Simulation summary

Within r²SCAN+U, ferric arsenate (space group Imma) is found to have a maximum spin moment within an atomic sphere of 4.04 Bohr magnetons and an energy difference E$_{non}$-AM − E$_{AM}$ between the most stable non-altermagnetic and altermagnetic orders of -12 meV per magnetic atom. Experimentally, FeAsO4 (P21/c) has an ordered moment of 4.01 μB (for Fe, 4.2 K, time-of-flight neutron powder diffraction).
niobium disulphide (space group P6$_3$/mmc) was studied in r²SCAN+rVV10, where its maximum spin moment within an atomic sphere equals 0.37 Bohr magnetons.